In the lab, CsTbCdSe3 (Cmcm) shows a = 4.261, b = 15.832, c = 11.11 Å (153 K, diffraction, on the paper's own axes). At the BEEF-vdW level, CsTbCdSe3 [Cmcm] shows a lattice constant a of 4.341 Å, a lattice constant b of 16.438 Å and a lattice constant c of 11.293 Å.
At the vdW-DF-cx level, dithallium tritelluride [Cc] shows a lattice constant a of 11.857 Å, a lattice constant b of 6.627 Å, a lattice constant c of 10.213 Å and a cell angle β of 123.02 degrees.